According to PET-OMat-S (machine-learned potential), orthorhombic In2Ga2NiLu3Ge (Amm2, #38) has a volume of 20 Å³ per atom.

According to DFT (PBEsol), hexagonal Al3AuIr2Zr3 (P-62m, #189) has a volume of 17 Å³ per atom.

According to DFT (r2SCAN), monoclinic WBaO4 (P2_1/m, #11) has a volume of 15 Å³ per atom.

According to SevenNet-0 (machine-learned potential), CeSnS4 (P4/mmm) has a volume of 23 Å³ per atom.

According to EAM (force field), D024 Pt3Zr has a volume of 18 Å³ per atom. When Pt3Zr (Pm-3m) is measured, the volume is 15.88 Å³/atom (diffraction).

According to r²SCAN+D3(BJ), monoclinic BiBO3 (P2_1/c, #14) has a volume of 13 Å³ per atom. Experimentally, it has a volume of 13.07 Å³/atom (diffraction).

According to DFT (PBEsol), orthorhombic ordered Hf0.25Zr0.25Ti0.5NbGe (Amm2, #38) has a volume of 17 Å³ per atom.

According to DFT (PBEsol), trigonal Ag2LiPt9 (P-3m1, #164) has a volume of 15 Å³ per atom.

According to DFT (PBEsol), triclinic ordered Cd0.5Hg0.25Zn0.25Te (P1, #1) has a volume of 33 Å³ per atom.

At the hybrid DFT (HSE06) level, monoclinic Y2SrF8 (C2/m, #12) shows a volume of 13 Å³ per atom.

At the DFT (r2SCAN) level, triclinic Ir3Ti4 (P-1, #2) shows a volume of 15 Å³ per atom.

According to DFT (r2SCAN), cubic SnOsVLi (F-43m, #216) has a volume of 15 Å³ per atom.

At the DFT (PBEsol) level, Ga2PBi (I-42d) shows a volume of 25 Å³ per atom.

At the DFT (r2SCAN) level, triclinic ordered Cu2Mo0.5W1.5O7 (P1, #1) shows a volume of 12 Å³ per atom.

According to SevenNet-l3i5 (machine-learned potential), trigonal RuSrTeO6 (P312, #149) has a volume of 15 Å³ per atom.

According to DFT (r2SCAN), monoclinic CoRhIrV (P2/m, #10) has a volume of 13 Å³ per atom.